DFT results

formula & symmetry & measured & theory & remark & result \\
\hline
Ba3HfTi2O9 & P-3m1 & - & PBEsol & - & Voigt–Reuss–Hill shear modulus 111.1 GPa; E_Hill 275.2 GPa; c11 324.5 GPa; c12 102.1 GPa; c13 100.6 GPa; c33 322.5 GPa \\
HfAgZn2 & Fm-3m & - & PET-OMat-S (machine-learned potential) & - & Voigt–Reuss–Hill shear modulus 38.00 GPa; E_Hill 101.8 GPa; c11 134.9 GPa; c12 90.59 GPa; c44 54.51 GPa; Poisson's ratio from the Hill-averaged bulk and shear moduli 0.339 \\
Mg2VTaN4 & P2/m & - & SevenNet-0 (machine-learned potential) & - & Voigt–Reuss–Hill shear modulus 64.55 GPa; E_Hill 174.5 GPa; Poisson's ratio from the Hill-averaged bulk and shear moduli 0.351; aggregate compressional wave velocity V_P 6.426 km/s; transverse wave speed c_T in a polycrystalline solid 3.075 km/s; Debye temperature derived from elastic moduli 474.2 K \\
Hf2SnPbO8 & C2 & - & PBEsol & - & Voigt–Reuss–Hill shear modulus 38.15 GPa; E_Hill 107.3 GPa; highest Γ-point phonon frequency of the simulation cell 681.2 cm^-1; alloy formation enthalpy from the C2/c parent compounds HfSnO4 and HfPbO4 6.787 meV atom⁻¹; Poisson's ratio from the Hill-averaged bulk and shear moduli 0.406; aggregate compressional wave velocity V_P 4.991 km/s \\
ScHfRhZn & P4mm & - & PBEsol & - & Voigt–Reuss–Hill shear modulus 42.15 GPa; E_Hill 113.3 GPa; c11 148.5 GPa; c12 115.4 GPa; c13 101.8 GPa; c33 158.5 GPa \\
ZnC4H4Se3S & P1 & - & PBEsol & - & Voigt–Reuss–Hill shear modulus 8.45 GPa; E_Hill 21.64 GPa; highest Γ-point phonon frequency of the simulation cell 2942 cm^-1; alloy formation enthalpy from the C2 parent compounds ZnC4H4S4 and ZnC4H4Se4 1.813 meV atom⁻¹; Poisson's ratio from the Hill-averaged bulk and shear moduli 0.280; aggregate compressional wave velocity V_P 3.155 km/s \\
WPtNi & P4/nmm & - & PET-OMat-S (machine-learned potential) & - & Voigt–Reuss–Hill shear modulus 88.00 GPa; E_Hill 234.4 GPa; c11 416.6 GPa; c12 128.0 GPa; c13 184.0 GPa; c33 281.9 GPa \\
LaHCl2 & R3m & - & PET-MAD-S 1.6+D3(BJ) (machine-learned potential) & - & Voigt–Reuss–Hill shear modulus 16.51 GPa; E_Hill 40.31 GPa; c11 87.29 GPa; c12 16.17 GPa; c13 8.83 GPa; c33 21.80 GPa \\
YNiP2 & I-4m2 & - & SevenNet-0 (machine-learned potential) & - & Voigt–Reuss–Hill shear modulus 41.75 GPa; E_Hill 111.5 GPa; c11 175.8 GPa; c12 81.19 GPa; c13 90.62 GPa; c33 139.6 GPa \\
SnSbSe3 & R-3 & - & SevenNet-0+D3(BJ) (machine-learned potential) & doubtful: it relaxed to a cell whose proportions differ from the given one's by over 8% & Voigt–Reuss–Hill shear modulus 6.91 GPa; E_Hill 19.48 GPa; c11 51.76 GPa; c12 31.64 GPa; c13 32.69 GPa; c33 34.76 GPa \\
LaInTe2 & Amm2 & - & PET-OMAD-S (machine-learned potential) & - & Voigt–Reuss–Hill shear modulus 26.12 GPa; E_Hill 66.02 GPa; Poisson's ratio from the Hill-averaged bulk and shear moduli 0.264; aggregate compressional wave velocity V_P 3.428 km/s; transverse wave speed c_T in a polycrystalline solid 1.942 km/s; Debye temperature derived from elastic moduli 205.8 K \\
CaLaSe2 & P4/mmm & - & MACE-MPA-0 (machine-learned potential) & - & Voigt–Reuss–Hill shear modulus 33.98 GPa; E_Hill 84.62 GPa; c11 98.52 GPa; c12 52.73 GPa; c13 17.35 GPa; c33 126.5 GPa \\
RbScCdBr6 & P312 & - & MACE-MPA-0 (machine-learned potential) & - & Voigt–Reuss–Hill shear modulus 4.29 GPa; E_Hill 11.26 GPa; c11 24.45 GPa; c12 10.92 GPa; c13 5.91 GPa; c33 9.13 GPa \\
ZnTiO3 & Cmc21 & - & PBEsol & doubtful: two programs disagree under PBEsol & Voigt–Reuss–Hill shear modulus 63.66 GPa; E_Hill 168.7 GPa; Poisson's ratio from the Hill-averaged bulk and shear moduli 0.325; aggregate compressional wave velocity V_P 6.925 km/s; transverse wave speed c_T in a polycrystalline solid 3.528 km/s; Debye temperature derived from elastic moduli 538.0 K \\
MnNi4 & Immm & MnNi4 (alloy, Fm-3m): Young's modulus 191 GPa (nanoindentation) & MEAM (force field) & - & Voigt–Reuss–Hill shear modulus 76.46 GPa; E_Hill 200.8 GPa; Poisson's ratio from the Hill-averaged bulk and shear moduli 0.313; aggregate compressional wave velocity V_P 5.724 km/s; transverse wave speed c_T in a polycrystalline solid 2.987 km/s; Debye temperature derived from elastic moduli 444.4 K \\
Co10TiAl & Imm2 & - & PET-OMat-S (machine-learned potential) & - & Voigt–Reuss–Hill shear modulus 72.00 GPa; E_Hill 189.2 GPa; highest Γ-point phonon frequency of the simulation cell 344.5 cm^-1; alloy formation enthalpy from the P-62m parent compounds Co5Al and Co5Ti 2.245 meV atom⁻¹; Poisson's ratio from the Hill-averaged bulk and shear moduli 0.314; aggregate compressional wave velocity V_P 5.703 km/s \\
ZrTiZn4 & F-43m & - & PET-OMat-S (machine-learned potential) & - & Voigt–Reuss–Hill shear modulus 59.74 GPa; E_Hill 149.8 GPa; c11 179.1 GPa; c12 62.64 GPa; c44 60.77 GPa; Poisson's ratio from the Hill-averaged bulk and shear moduli 0.254 \\
V3HfCN3 & I4mm & - & MACE-MPA-0 (machine-learned potential) & - & Voigt–Reuss–Hill shear modulus 116.7 GPa; E_Hill 303.4 GPa; c11 535.2 GPa; c12 144.4 GPa; c13 127.8 GPa; c33 420.6 GPa \\
PbCdSn2Te4 & P2/m & - & BEEF-vdW & - & Voigt–Reuss–Hill shear modulus 18.47 GPa; E_Hill 47.55 GPa; Poisson's ratio from the Hill-averaged bulk and shear moduli 0.287; aggregate compressional wave velocity V_P 3.064 km/s; transverse wave speed c_T in a polycrystalline solid 1.674 km/s; Debye temperature derived from elastic moduli 172.2 K \\
GaAl3AsBi3 & P3m1 & - & MACE-MPA-0 (machine-learned potential) & - & Voigt–Reuss–Hill shear modulus 17.42 GPa; E_Hill 46.48 GPa; c11 66.95 GPa; c12 34.93 GPa; c13 33.65 GPa; c33 82.78 GPa \\
BeCd3Se2Te2 & Fmm2 & - & MACE-MPA-0 (machine-learned potential) & - & Voigt–Reuss–Hill shear modulus 16.73 GPa; E_Hill 44.45 GPa; highest Γ-point phonon frequency of the simulation cell 411.4 cm^-1; alloy formation enthalpy from the P-4m2 parent compounds Be2SeTe and Cd2SeTe 27.34 meV atom⁻¹; Poisson's ratio from the Hill-averaged bulk and shear moduli 0.328; aggregate compressional wave velocity V_P 3.484 km/s \\
BaGe2O3 & Imma & - & SevenNet-l3i5 (machine-learned potential) & - & Voigt–Reuss–Hill shear modulus 10.39 GPa; E_Hill 28.32 GPa; Poisson's ratio from the Hill-averaged bulk and shear moduli 0.363; aggregate compressional wave velocity V_P 3.206 km/s; transverse wave speed c_T in a polycrystalline solid 1.489 km/s; Debye temperature derived from elastic moduli 185.4 K \\
In7P3As3Sb & R3m & - & PBEsol & - & Voigt–Reuss–Hill shear modulus 26.31 GPa; E_Hill 68.39 GPa; c11 96.84 GPa; c12 40.32 GPa; c13 33.15 GPa; c33 106.0 GPa \\
Mg2NbAg3 & P4/mmm & - & MACE-MPA-0 (machine-learned potential) & - & Voigt–Reuss–Hill shear modulus 28.68 GPa; E_Hill 76.53 GPa; c11 120.3 GPa; c12 41.64 GPa; c13 70.04 GPa; c33 88.21 GPa \\
HfZrN2O & I4mm & - & MACE-MPA-0 (machine-learned potential) & - & Voigt–Reuss–Hill shear modulus 30.47 GPa; E_Hill 84.68 GPa; c11 147.7 GPa; c12 125.5 GPa; c13 101.2 GPa; c33 202.5 GPa \\
EuRhSi & P4/nmm & - & SevenNet-0 (machine-learned potential) & - & Voigt–Reuss–Hill shear modulus 28.10 GPa; E_Hill 74.46 GPa; c11 127.0 GPa; c12 73.79 GPa; c13 49.43 GPa; c33 75.65 GPa \\
Cd4BeSe2Te3 & Imm2 & - & PET-OMat-S (machine-learned potential) & - & Voigt–Reuss–Hill shear modulus 17.00 GPa; E_Hill 44.96 GPa; Poisson's ratio from the Hill-averaged bulk and shear moduli 0.322; aggregate compressional wave velocity V_P 3.466 km/s; transverse wave speed c_T in a polycrystalline solid 1.775 km/s; Debye temperature derived from elastic moduli 189.0 K \\
TiOs & R-3m & - & PET-OMAD-S (machine-learned potential) & - & Voigt–Reuss–Hill shear modulus 119.2 GPa; E_Hill 305.8 GPa; c11 406.5 GPa; c12 147.6 GPa; c44 112.9 GPa; Poisson's ratio from the Hill-averaged bulk and shear moduli 0.282 \\
CdHg4Se4Te & I-4m2 & - & MACE-MPA-0 (machine-learned potential) & - & Voigt–Reuss–Hill shear modulus 13.56 GPa; E_Hill 36.38 GPa; c11 62.23 GPa; c12 21.23 GPa; c13 33.25 GPa; c33 45.10 GPa \\
Nb3Mo2Rh & P4/mmm & - & PET-OMAD-S (machine-learned potential) & - & Voigt–Reuss–Hill shear modulus 61.92 GPa; E_Hill 169.0 GPa; c11 316.3 GPa; c12 176.8 GPa; c13 133.8 GPa; c33 352.8 GPa \\
scheelite-type ScVO4 & I41/a & - & PBEsol & - & Voigt–Reuss–Hill shear modulus 38.78 GPa; E_Hill 108.2 GPa; c11 299.2 GPa; c12 147.6 GPa; c13 110.9 GPa \\
MgCdZn2O4 & I-42m & - & PET-MAD-S 1.6+D3(BJ) (machine-learned potential) & - & Voigt–Reuss–Hill shear modulus 32.90 GPa; E_Hill 91.10 GPa; c11 158.7 GPa; c12 123.6 GPa; c13 121.6 GPa; c33 139.3 GPa \\